Simulation summary

SiSn (P6₃mc) (under 6 GPa pressure) was studied in GFN1-xTB (tight binding), where its volume equals 25.3 Å³/atom.
RhSi (rhodium silicide) (P2₁/c) ([001] axis strained by -3.6%, remaining dimensions unchanged) was studied in PBE (remark: doubtful: the average over energy may be far from the value at the Fermi level itself, and can even change the other way), where its density of states within about 0.2 eV of the Fermi level equals 0.079 states/eV per atom.
Within r2SCAN, SiO₂ (silica) (C222₁) is found to have a volume of 14.9 Å³/atom. When SiO2 (C2221) is measured, the volume is 15.08 Å³/atom (diffraction).
Within rev-vdW-DF2, CrTaTe₄ (P2/m) (ferromagnetic (001) sheets with alternating magnetization) is found to have a volume of 26.6 Å³/atom.
Within r2SCAN, InAl5N6 (Cm) is found to have a volume of 11.2 Å³/atom.
Pb₂ZrTiO₆ (PZT 50/50) (I4/m) was studied in optB86b-vdW (remark: doubtful), where its mean electron mass equals 0.81 m_e.
Zr₅C₂As₃ (R3̄m) was studied in LDA, where its density of states within about 0.2 eV of the Fermi level equals 0.312 states/eV per atom.
Within LDA (VWN), CsCl-type cobalt aluminide (+1% axial strain in the [111] direction) is found to have a density of states within about 0.2 eV of the Fermi level of 0.467 states/eV per atom and a mean Fermi velocity of 3.098 10⁵ m/s.
Within PBE+U, Gd2AsP5 (C2/m) is found to have a lattice constant a of 11.00 Å, a lattice constant b of 7.472 Å, a lattice constant c of 7.977 Å and a β of the conventional cell of 104.2 °.
SnSi₁₁ (Cm) (+1.5% biaxial strain parallel to (001)) was studied in PBEsol, where its longest distance from Sn to its first shell of neighbours equals 2.567 Å and its strain normal to the (001) plane equals -1.131 %.
GeSi₇ (P4̄m2) (-3% biaxial strain parallel to (001)) was studied in PET-MAD-S 1.6 (machine-learned potential), where its volume equals 19.7 Å³/atom.
InAl₃O₆ (Pm) was studied in r2SCAN, where its energy of formation equals -2.72 eV/atom.
Within PBEsol, Al₄P₂AsSb (Pmm2) (-2% biaxial strain parallel to (010)) is found to have an energy relative to the unstrained cell of 8.765 meV/atom and a mean in-plane stress, positive in tension of -3.010 GPa.
Within rSCAN, a sheet of WSSe (-1.5% biaxial strain in its plane) is found to have a calculated band gap of 1.95 eV.
Within HSE06@PBE, Ga₃PAs₂ (P3m1) (-0.75% biaxial strain parallel to (0001)) is found to have a calculated smallest direct gap of 1.365 eV.
rock-salt VN (Fm-3m) was studied in PBEsol, where its volume equals 8.5 Å³/atom. Measurements on it find a volume of 8.82 Å³/atom (293 K, diffraction).
Within HSE06, CuPt-ordered InGaAs₂ is found to have a calculated band gap of 0.21 eV. Experimentally, Ga0.5In0.5As (alloy, F-43m) has a band gap of 0.81 eV.
HfWNi₂ (Pmmm) was studied in SevenNet-l3i5 (machine-learned potential) (remark: doubtful: it relaxed to a cell whose proportions differ from the given one's by over 8%), where its shear modulus (Hill average) equals 36.06 GPa, its Young's modulus (Hill average) equals 101.3 GPa, its Poisson's ratio (Hill average) equals 0.405, its longitudinal speed of sound in a polycrystal equals 4.096 km/s, its transverse speed of sound in a polycrystal equals 1.638 km/s and its elastic Debye temperature equals 224.9 K.
Within PET-OMat-S (machine-learned potential), Ag3Cu2NiSn2 (Amm2) (-1.5% biaxial strain in the (010) plane) is found to have a volume of 16.6 Å³/atom.
GeSi₁₁ (Cm) was studied in GFN1-xTB (tight binding), where its lowest optical phonon at the zone centre (negative if imaginary) equals 81.09 cm⁻¹.
Within r2SCAN, Y₂HfTiO₇ (Cm) is found to have a mean electron mass of 2.44 m_e.
MoReS₆ (P4/m) (under 6 GPa pressure) was studied in SevenNet-l3i5 (machine-learned potential), where its volume equals 20.2 Å³/atom.
Mo3ReS4Se4 (P3m1) was studied in PBE+D3(BJ), where its energy of formation equals -0.69 eV/atom.
AlTaO₄ (aluminum tantalate) (Cmc2₁) (-0.75% biaxial strain parallel to (001)) was studied in PBEsol (remark: doubtful), where its mean electron mass equals 2.15 m_e.
Within RPBE, C14 Laves phase NbFe₂ (P6₃/mmc) (-1% biaxial strain parallel to (0001)) is found to have a density of states within about 0.4 eV of the Fermi level of 1.316 states/eV per atom, a spin polarisation near the Fermi level of -6.11 % and a largest spin moment on one atom of 1.505 μB.
Mn₃Pd₄NiGe₂ (R3̄m) was studied in PBE, where its calculated gap between filled and empty bands at the mesh's k-points, which can be wider than the band gap (0 if under 0.1 eV) equals 0.00 eV.
ZrO₂ (zirconia) (P4₂/nmc) (-1% axial strain in the [001] direction) was studied in HSE06@PBE, where its calculated smallest direct gap equals 6.120 eV. Experimentally, ZrO2 (tetragonal, P42/nmc) has a smallest direct gap of 5.87 eV (film, nanostructure, 5 nm layers in Al2O3 nanolaminate, Al2O3 absorption subtracted, optical transmission and reflection).
SiGe (Cm) was studied in GFN1-xTB (tight binding), where its volume equals 23.1 Å³/atom.
Within PBEsol, GeSiO₄ (C222₁) (+1% biaxial strain parallel to (010)) is found to have a lowest optical phonon at the zone centre (negative if imaginary) of 55.83 cm⁻¹.
Ir3NiSi4 (R3) was studied in PBEsol, where its density of states within about 0.2 eV of the Fermi level equals 0.287 states/eV per atom.
Li₂TaNbO₆ (P4/m) was studied in PBE, where its elastic constant C33 equals 468.6 GPa, its elastic constant C44 equals 67.03 GPa, its Poisson's ratio (Hill average) equals 0.225, its longitudinal speed of sound in a polycrystal equals 7.125 km/s, its transverse speed of sound in a polycrystal equals 4.245 km/s and its elastic Debye temperature equals 618.5 K.
Within PET-OMAD-S (machine-learned potential), GaAlSb₂ (P4̄m2) (-3% biaxial strain parallel to (001)) is found to have a lowest optical phonon at the zone centre (negative if imaginary) of 54.41 cm⁻¹.